Computed values

[r²SCAN] rhombohedral AgAsO3 (R3m, no. 160) (remark: doubtful): direction-averaged hole mass m_h (harmonic mean) = 2.714 m0
[RPBE] rhombohedral Zn6P3As (R-3m, no. 166): density of states within about 0.2 eV of the Fermi energy = 0.130 states/eV per atom
[PBEsol] cubic AgCo (Pm-3m, no. 221): net magnetic moment μ = 0.9 μB/atom
[HSE06@PBE] orthorhombic HfSiO4 (Cmmm, no. 65), +1.5% [001] uniaxial strain: theoretical smallest direct gap = 3.759 eV
[r²SCAN] trigonal Al3Pt2 (P-3m1, no. 164), pressurized to 15 GPa: atomic volume = 15 Å³/atom
[Stillinger-Weber (force field)] trigonal Hg2STe (P3m1, no. 156): atomic volume = 29 Å³/atom
[LDA] monoclinic Ga3AlIn4N7Sb (Pm, no. 6): density of states within about 0.4 eV of the Fermi energy = 0.077 states/eV per atom
[LDA] tetragonal In2PAs (P-4m2, no. 115) (remark: without LO-TO splitting): ω_max(Γ) = 304 cm-1
[PBE+U] Sr5Mn2InO10 (I4/mmm): maximum atom-resolved spin moment = 3.530 μ_B
[r²SCAN] Ga4TeSeS2, two-dimensional (2D) nanosheet, biaxial strain ε_∥ = +1%: direction-averaged hole mass m_h (harmonic mean) = 0.224 m0, strain energy per atom = 1.575 meV/atom, average in-plane stress σ_2D (+ tensile, − compressive) = 0.935 N/m
[Tersoff (force field)] wurtzite GaAs (P63mc, no. 186), +2.4% [0001] uniaxial strain (remark: without LO-TO splitting): ω_max(Γ) = 345 cm-1 [lab value: GaAs (P63mc): highest zone-centre phonon = 267 cm⁻¹ (nanostructure, Raman scattering at room temperature)]
[PET-OMAD-S (machine-learned potential)] monoclinic ScLuN2 (C2/m, no. 12): atomic volume = 12 Å³/atom
[PBEsol] orthorhombic Al2PAs (Pmn21, no. 31): total (electronic + ionic) dielectric constant = 11
[r²SCAN] orthorhombic SnSiO4 (Fmmm, no. 69): calculated density = 2.557 g/cc, average nearest-neighbor distance = 1.707 Å, lattice parameter along the a axis = 5.535 Å, unit-cell edge length b = 13.24 Å, cell length c = 14.95 Å, avg. NN distance at the Sn site (4 neighbors) = 1.902 Å
[PBEsol] monoclinic Al5InN6 (Cm, no. 8), -0.5% [100] uniaxial strain: strain energy per atom = 0.261 meV/atom, uniaxial stress (tension positive) = -1.403 GPa
[GW (G0W0 from PBE)] ZnTe, biaxially strained by -0.8% in the (001) plane: theoretical E_g = 2.3 eV [lab value: unstrained ZnTe (F-43m): band gap = 2.39 eV (2 K)]
[r²SCAN] L12 Ir3Ta (Pm-3m, no. 221): C44 = 271.2 GPa, VRH Poisson's ratio = 0.237, polycrystalline longitudinal elastic wave velocity v_l = 5.548 km/s, shear sound speed (polycrystalline) = 3.257 km/s, Debye temperature from elastic wave velocities = 436.9 K
[PW91] hexagonal WPF (P-6m2, no. 187): theoretical E_g = 0.0 eV
[PBE] InAlN2 (P3m1): atomic volume = 13 Å³/atom
[MACE-MPA-0 (machine-learned potential)] orthorhombic In2CdSe2Te2 (Fmm2, no. 42): relative energy E_rel (reference: C2 ordering) = 2.961 meV/atom
[MACE-MPA-0 (machine-learned potential)] Ca2TiSnO6 (P4/mmm) (remark: without LO-TO splitting): ω_max(Γ) = 792 cm-1
[rev-vdW-DF2] InB3N2P2 (P-6m2): calculated density = 3.246 g/cc, average nearest-neighbor distance = 1.866 Å, lattice parameter along the a axis = 3.232 Å, avg. NN distance at the In site (3 neighbors) = 1.866 Å
[PBEsol] monoclinic SiGe2P4 (P21/m, no. 11): ΔH_f = 0.2 eV per atom
[PBEsol] monoclinic Zr2SSe3 (C2, no. 5), at the lattice parameters of Sn2SSe3: CBM effective mass = 1.14 m0
[PET-OMat-S (machine-learned potential)] PtPdSi2 (Pmn21), -0.8% biaxial strain in the (001) plane: strain energy per atom = 1.509 meV/atom, average in-plane stress (tensile positive) = -1.904 GPa
[HSE06@PBE] monoclinic GeSi5N8 (Pm, no. 6), -1.6% [100] uniaxial strain: theoretical E_g = 5.4 eV
[PBE+D3(BJ)] trigonal PtIrO4 (P-3m1, no. 164): atomic volume = 12 Å³/atom
[PET-OMAD-S (machine-learned potential)] monoclinic AlVHf3Si3 (Pm, no. 6): ΔH_f = -0.6 eV per atom
[PBE] orthorhombic Li3PS2Se2 (Fmm2, no. 42): ΔH_f = -0.8 eV per atom
[rev-vdW-DF2] trigonal Pt2ZrSe6 (P-3m1, no. 164), biaxially strained by +1.2% in the (0001) plane: lattice parameter along the a axis = 3.805 Å, cell length c = 16.16 Å, calculated density = 7.829 g/cc, average nearest-neighbor distance = 2.597 Å, min. Pt–1NN distance = 2.538 Å, longest Pt–neighbour distance in the first coordination sphere = 2.546 Å
[GFN1-xTB (tight binding)] orthorhombic SiGe7 (Pmm2, no. 25), shear strain of +1.5% between the [100] and [010] directions: lowest zone-center optical phonon frequency (negative if imaginary) = 60.41 cm-1
[GW (G0W0 from PBE)] rock-salt SrS (Fm-3m, no. 225), pressurized to 1.5 GPa: theoretical E_g = 4.0 eV [lab value: SrS (Fm-3m) at ambient pressure: band gap = 4.32 eV (an indirect gap, at an unstated temperature)]